r2SCAN run on Ag4Ge2S4TeSe (Cm), -1% biaxial strain in the (001) plane finished: atomic volume = 24 Å3/atom
r2SCAN run on manganese diboride (MnB2) (P6/mmm) finished: D(E) averaged from about 0.4 eV below to about 0.4 eV above E_F = 0.107 states/eV per atom, highest spin magnetic moment among all atomic sites = 2.958 Bohr magnetons [lab value: ordered moment = 2.6 μB (powder, for Mn, neutron diffraction)]
rev-vdW-DF2 run on SnNb2SSe5 (P3m1) finished: D(E) averaged from about 0.2 eV below to about 0.2 eV above E_F = 0.549 states/eV per atom
PBEsol run on Be4Mg2Se3Te3 (P3m1) finished: B_0 = 56 GPa